HSE03 run on AuHfZn (P-6m2) finished: computed electronic band gap = 0.00 eV
HSE06 run on 2H-MoTe2 (P63/mmc), -3% biaxial strain in the (0001) plane, other dimensions held finished: computed electronic band gap = 1.08 eV [experimental value: unstrained MoTe2 (2H, P63/mmc): band gap = 1.0 eV]